Mg₆SSe₄Te (space group No. 156); MACE-MPA-0 (machine-learned potential); c44 15.45 GPa; Hill-averaged Poisson ratio 0.340; polycrystalline longitudinal sound velocity 4.654 km/s; transverse wave speed c_T in a polycrystalline solid 2.290 km/s; Debye temperature Θ_D from the average sound velocity 253.3 K
scandium indium oxide (ScInO₃) (space group No. 140); PBE; E_f -1.9 eV per atom
palladium manganese silicide (PdMnSi) (space group No. 189), lattice parameters set to NbMnSi values; PBEsol; average nearest-neighbor distance ⟨d_NN⟩ 2.424 Å; average Pd-site bond length (11 nearest neighbors) 2.703 Å
Ir2RuPtSi8 (space group Pmm2); PET-OMat-S (machine-learned potential); G_H 35.82 GPa; E_Hill 100.6 GPa
SnSi3O8 (space group Imm2); SevenNet-l3i5 (machine-learned potential); bulk modulus B_0 239 GPa
Sc2Ga2AlN5 (space group I-4m2); PBEsol; computed minimum direct energy gap 2.194 eV
cubic HfSrO₃; SevenNet-0 (machine-learned potential); average volume per atom 14 Å^3/atom
yttrium nickel silicide (YNiSi₃) (space group No. 65); PBE; average volume per atom 16 Å^3/atom; vs experiment: YNiSi3 (Amm2): volume = 16.59 Å³/atom (diffraction)
barium tantalum oxide (BaTaO₃) (space group No. 221); PET-OMat-S (machine-learned potential); G_H 83.22 GPa; E_Hill 215.3 GPa; c11 329.9 GPa; c12 95.69 GPa; c44 66.04 GPa; Hill-averaged Poisson ratio 0.293
ordered Sc₀.₈₇₅In₀.₁₂₅N (space group No. 10), ε_biax = -3% in the (001) plane; PBE; lattice constant a 5.397 Å; cell length b 3.120 Å; c lattice constant 10.77 Å; calculated density 5.027 g/cm^3; average nearest-neighbor distance ⟨d_NN⟩ 2.217 Å; shortest N nearest-neighbour distance 2.187 Å
SnZrS₂Se₂, nanosheet, strained -1% along both in-plane axes; r2SCAN; VBM depth below vacuum 6.5 eV
ordered MgGa₀.₅Al₁.₅O₄ (space group No. 8), +1.5% uniaxial strain parallel to [010]; PBE0@PBE; computed band-gap energy 5.8 eV